DFT results

GaAl2N3 [Imm2] by PET-OMAD-S (machine-learned potential) → volume 10.8 Å^3/atom
Mg3InGe8 [R-3m] by HSE06 hybrid DFT → volume 21.7 Å^3/atom
Na3Sr3AsSb2 [P-62m] by r2SCAN meta-GGA → volume 30.4 Å^3/atom
Ag2Cu [I4/mmm] by HSE06 hybrid DFT → volume 15.9 Å^3/atom
CsInBr2 [R-3m], +1.5% (0001) biaxial strain by LAK → volume 44.0 Å^3/atom
Nb [R-3m] by PET-MAD-S 1.6 (machine-learned potential) → volume 18.2 Å^3/atom [expt.: Nb (Im-3m): volume = 18.56 Å³/atom (diffraction)]
HfZrTiTeO5 [P1] by HSE06+D3(BJ) → volume 16.4 Å^3/atom
Zr3C2 [P-3m1] by r2SCAN meta-GGA → volume 15.7 Å^3/atom